| Formula | Symmetry | Functional | Result | experiment |
|---|---|---|---|---|
| TiN (titanium(III) nitride) | - | PBEsol | C33 648 GPa; C44 171 GPa; C66 171 GPa | C44 = 170 GPa (cubic) |
| CdEr2S4 | Fd-3m, cubic | PBE | formation energy -1.69 eV per atom | - |
| K2Si2O5 (dipotassium disilicate) | Cc, monoclinic | PBE+D3 | atomic volume 15.3 Å3/atom | volume = 15.15 Å³/atom (150 K, diffraction) |
| CuCrO2 | R-3m | HSE06 | spin moment at the Cr site 2.46 Bohr magnetons | ordered moment = 2.8 μB (single crystal, for Cr, 5 K, neutron diffraction) |
| rock-salt europium sulphide | - | revPBE+D3 | magnetic moment per atom 3.48 μB/atom | saturation moment per atom = 3.44 μB (rock-salt) |
| GaN (gallium mononitride) | - | r2SCAN+D3 | electronic dielectric constant 5.39 | electronic permittivity = 5.35 (wurtzite, high-frequency) |
| PtPr | Pnma, orthorhombic | r2SCAN+D3 | formation energy -1.19 eV per atom | PtPr (Cmcm): formation enthalpy = -206.9 kJ/mol, or -1.072 eV/atom (298 K, high temperature calorimetry) |
| alabandite (manganous sulfide) | - | optB88-vdW | spin moment at the Mn site 4.08 Bohr magnetons | ordered moment = 5 μB (α, for Mn, low temperature, neutron diffraction) |